DFT results

Within GGA-PBE, copper gallium disulfide (CuGaS2) (#156) is found to have a ΔHf of -0.5 eV atom⁻¹.

SnSi3C4 (P-43m) (-3.6% uniaxial strain along [111]) was studied in r²SCAN, where its εs equals 11.

Within GGA-PBEsol, PdNi3Ge4 (#6) (uniaxial [001] strain of -0.75%) is found to have a density of states within about 0.2 eV of the Fermi energy of 0.291 states/eV per atom, an E(ε) − E(0) of 0.334 meV/atom and a longitudinal stress in uniaxial tension (+) or compression (−) of -0.924 GPa.

Within PET-OMAD-S+D3(BJ) (machine-learned potential), BiSbSe2Te (R3m) (+2.4% biaxial strain in the (0001) plane) is found to have an E(ε) − E(0) of 5.323 meV/atom and an average in-plane stress (σxx + σyy)/2 (tensile > 0) of 1.255 GPa.

YGaN2 (#123) was studied in GGA-PBE (remark: without LO-TO splitting), where its top zone-centre optical mode equals 528 cm^-1.

Within HSE06, SnGeInSb3Te8 (#6) (in the unit cell of SnGeBiSb3Te8) is found to have a theoretical band gap Eg of 0.0 eV.

W2NbCN2 (P3m1) was studied in optB88-vdW, where its density of states within about 0.2 eV of the Fermi energy equals 0.340 states/eV per atom.

Within r²SCAN+rVV10, Ga5Al3Se8 (#156) (biaxially strained by +1% in the (0001) plane) is found to have an orientationally averaged effective hole mass (harmonic average) of 0.392 m₀.

Within PET-OMat-S (machine-learned potential), AgCo7O8 (R-3m) (remark: doubtful: it relaxed to a cell whose proportions differ from the given one's by over 8%) is found to have a V/N of 10 A^3/atom.

Ba2TiNbO6 (#123) was studied in GGA-PBE, where its ΔHf equals -3.0 eV atom⁻¹.

Within GGA-PBEsol, FeB-type hafnium monosilicide (biaxially strained by +1.2% in the (100) plane) is found to have a lattice parameter a of 6.773 angstrom, a b of 3.811 angstrom, a cell length c of 5.273 angstrom, a density ρ of 10.08 g/cm3, a mean nearest-neighbour distance of 2.590 angstrom and a shortest bond length from Si to its first coordination sphere of 2.480 angstrom. As measured, HfSi (Pnma) has a = 6.889, b = 3.772, c = 5.223 Å (diffraction, on the paper's own axes). As measured, unstrained HfSi (FeB type, Pnma) has a density of 10.27 g/cm³.

Within GGA-PBEsol, Sc3InN4 (#166) (at 20 GPa) is found to have a lattice parameter a of 3.119 angstrom, a cell length c of 30.18 angstrom, a density ρ of 5.990 g/cm3 and a mean nearest-neighbour distance of 2.182 angstrom.

Cs2Ge2Cl3Br3 (#115) was studied in PET-OMat-S (machine-learned potential), where its lowest optical phonon frequency at Γ (imaginary shown as negative) equals -166.3 cm^-1.

Within SCAN, 8H-ZnS (P63mc) (-1.6% biaxial strain in the (0001) plane) is found to have a theoretical lowest direct bandgap of 2.711 eV. As measured, unstrained ZnS (8H, P63mc) has a band gap of 3.83 eV.

GdTl9Se2Te4 (#87) was studied in PBE+U, where its maximum atom-resolved spin moment equals 6.880 Bohr magnetons.

TiVO4 (#65) was studied in GGA-PBE, where its lattice parameter a equals 6.518 angstrom, its b equals 6.578 angstrom, its cell length c equals 2.906 angstrom, its density ρ equals 4.340 g/cm3, its mean nearest-neighbour distance equals 1.937 angstrom and its shortest bond length from O to its first coordination sphere equals 1.928 angstrom.

MoGa2 (#194) was studied in PET-MAD-S 1.6 (machine-learned potential) (remark: without LO-TO splitting), where its top zone-centre optical mode equals 366 cm^-1.

Within PBE+D3(BJ), ZrSeS (#156) (in the unit cell of SnSeS) is found to have an effective mass of electrons of 0.61 m₀.

Within GGA-PBEsol, IrPt2NiSi4 (Pm) is found to have a shortest bond length from Ni to its first coordination sphere of 2.352 angstrom and a d_max from Ni to its first coordination shell of 2.875 angstrom.

Within r²SCAN, beta-tridymite SiO2 (P63/mmc) (+0.8% biaxial strain in the (10-10) plane) (remark: doubtful) is found to have an orientationally averaged effective hole mass (harmonic average) of 1.460 m₀ and an E(ε) − E(0) of 1.514 meV/atom.

In2PAs (#31) was studied in r²SCAN, where its bulk modulus B0 equals 63 GPa.

Within LDA, SnSi3O8 (#156) is found to have a density ρ of 2.381 g/cm3, a mean nearest-neighbour distance of 1.626 angstrom, a lattice parameter a of 5.411 angstrom, a cell length c of 9.104 angstrom and an average of the 4 shortest interatomic distances from the Sn site of 1.871 angstrom.

spinel cadmium thioaluminate was studied in PET-MAD-S 1.6+D3(BJ) (machine-learned potential), where its ΔHf equals -1.2 eV atom⁻¹.

A sheet of WS2 was studied in GGA-PBE (remark: doubtful), where its work function φ equals 5.6 eV.

Within LDA, Cd2SeTe (#156) is found to have a c44 of 12.50 GPa, a Poisson's ratio (Hill) of 0.364, a vL (polycrystal) of 3.430 km s⁻¹, an aggregate shear-wave velocity VS of 1.586 km s⁻¹ and a θD^el of 170.3 K.

NaLiZr4O8 (#216) was studied in GGA-PBEsol, where its density of states within about 0.4 eV of the Fermi energy equals 0.261 states/eV per atom.

Within LAK, MgZnTe2 (#156) (biaxially strained by +4.5% in the (11-20) plane) is found to have a V/N of 34 A^3/atom.

Within AM05, Mn6ZnGeC2 (P4/mmm) (+1.5% uniaxial strain along [001]) is found to have a net magnetization of 0.8 μB per atom.

rock-salt tungsten carbide (biaxially strained by -0.5% in the (110) plane) was studied in MACE-MPA-0 (machine-learned potential), where its V/N equals 10 A^3/atom. In the lab, unstrained WC (P-6m2) shows a volume of 10.38 Å³/atom (diffraction).

HfTi3Si4 (#6) was studied in r²SCAN, where its density of states within about 0.2 eV of the Fermi energy equals 0.257 states/eV per atom.

Within GGA-PBEsol, cubic caesium germanium chloride (#221) is found to have an effective mass of electrons of 0.13 m₀.

Within HSE06@PBE, MgCd2Te3 (#156) (+2.4% axial strain along [11-20] at fixed cross-section) is found to have a theoretical band gap Eg of 1.7 eV.